GeSi₄Sn [P1̄] (-0.5% uniaxial strain along [010]) was studied in DFT (PBEsol), where its longest Ge–X distance (X = first-shell neighbor) equals 2.634 Å and its average Poisson strain equals 0.114 %.
AlAsGaP [R3m] (-1% biaxial strain in the (11-20) plane) was studied in DFT-LDA, where its atomic volume equals 20.8 Å3/atom.
Within PBE+D3(BJ), Mo4S3Se3Te2 [Pm] (-2% biaxial strain in the (001) plane) is found to have an atomic volume of 19.2 Å3/atom.
ZnCdHg2S2Te2 [P3m1] (+1% biaxial strain in the (0001) plane) was studied in Stillinger-Weber (force field), where its energy relative to the unstrained structure equals 1.560 meV atom⁻¹ and its mean in-plane stress σ_∥ (positive = tensile) equals 0.895 GPa.
Within DFT (PBEsol), CuAu-ordered AlGaN₂ (-1% uniaxial strain along [001]) (remark: without LO-TO splitting) is found to have an ω_max(Γ) of 688 1/cm.
Hg₃S₂Te [P3m1] was studied in vdW-DF, where its lowest Γ-point phonon frequency excluding acoustic modes (imaginary reported as negative) equals 10.33 1/cm.
Within DFT (PBE), CHfNTi [R3m] is found to have an atomic volume of 11.1 Å3/atom.
Within DFT (PBEsol), the Ru-Co-Al compound RuCoAl₂ [Fm3̄m] is found to have a K_0 of 206 GPa.
Within r2SCAN+rVV10, Sn₃PtSe₈ (tin platinum selenide) [P3̄m1] is found to have an a of 3.801 Å, a c of 24.06 Å, a ρ of 6.524 g/cm³, an average nearest-neighbor distance ⟨d_NN⟩ of 2.665 Å, a shortest center-to-vertex distance in the Sn coordination polyhedron of 2.708 Å and a longest Sn–X distance (X = first-shell neighbor) of 2.710 Å.
Within HSE03, Mo3ReS8 [P-6m2] (+3% biaxial strain in the (0001) plane) is found to have a net spin moment of 0.06 Bohr magnetons per atom.
Within PET-OMAD-S (machine-learned potential), As₄Ga₅InSb₂ [Pm] is found to have an atomic volume of 25.5 Å3/atom.
GdFeB₄ (gadolinium iron boride) [Pbam] was studied in PBE+U, where its net spin moment equals 1.15 Bohr magnetons per atom.
Within DFT (PBE), LiBiO3 [R-3c] is found to have a G_H of 62.29 GPa, a Hill-averaged Young's modulus of 156.2 GPa, a C11 of 191.5 GPa, a C12 of 66.38 GPa and a C13 of 69.99 GPa.
Within DFT (PBE), CoNi₃O₄ (cobalt nickel oxide) [Cmmm] is found to have a longest Co–X distance (X = first-shell neighbor) of 2.145 Å.
Within LAK, ThTi2O6 [C2/m] (+2% uniaxial strain along [001]) is found to have a calculated lowest direct bandgap of 3.872 eV.
titanium orthosilicate [P2] (+1.2% biaxial strain in the (001) plane) was studied in r2SCANh, where its calculated E_gap equals 5.12 eV.
Within PBE+D3, GaAlO₃ (gallium aluminum oxide) [R3c] (-3% biaxial strain in the (0001) plane) is found to have a calculated E_gap of 3.99 eV. Experiment gives GaAlO3 (alloy, R-3c) a band gap of 6.45 eV (film, XPS energy-loss onset).
zinc tungstate [F4̄3m] (on the lattice of ZnTeO4) was studied in BLYP, where its calculated E_gap equals 5.08 eV.
Hf₅Ti₃N₈ (hafnium titanium nitride) [C2/m] was studied in MACE-MPA-0 (machine-learned potential), where its G_H equals 134.9 GPa, its Hill-averaged Young's modulus equals 345.4 GPa, its Poisson's ratio (Voigt–Reuss–Hill average) equals 0.280, its longitudinal sound velocity v_l (polycrystalline) equals 6.380 km/s, its isotropic aggregate V_S equals 3.525 km/s and its Debye temperature (elastic) equals 526.2 K.
An atomically thin sheet of gallium(III) nitride was studied in DFT (PBE) (remark: without LO-TO splitting), where its ω_max(Γ) equals 697 1/cm.
Within PET-OMat-S (machine-learned potential), C₆NbSi₅ [P3m1] (+1.6% biaxial strain in the (0001) plane, other dimensions held) is found to have an energy relative to the unstrained structure of 8.275 meV atom⁻¹ and a mean in-plane stress σ_∥ (positive = tensile) of 7.278 GPa.
Within HSE06 hybrid DFT, portlandite CaH₂O₂ (+4.5% biaxial strain in the (0001) plane, other dimensions held) is found to have a calculated lowest direct bandgap of 5.504 eV.
Within DFT (PBEsol), HfZrTi₂Si₈ (hafnium zirconium titanium silicide) [Amm2] (+2% biaxial strain in the (001) plane) is found to have an atomic volume of 15.4 Å3/atom.
Ta₄InAlC₂ (tantalum indium aluminum carbide) [P6̄m2] was studied in PET-OMat-S (machine-learned potential), where its atomic volume equals 15.2 Å3/atom.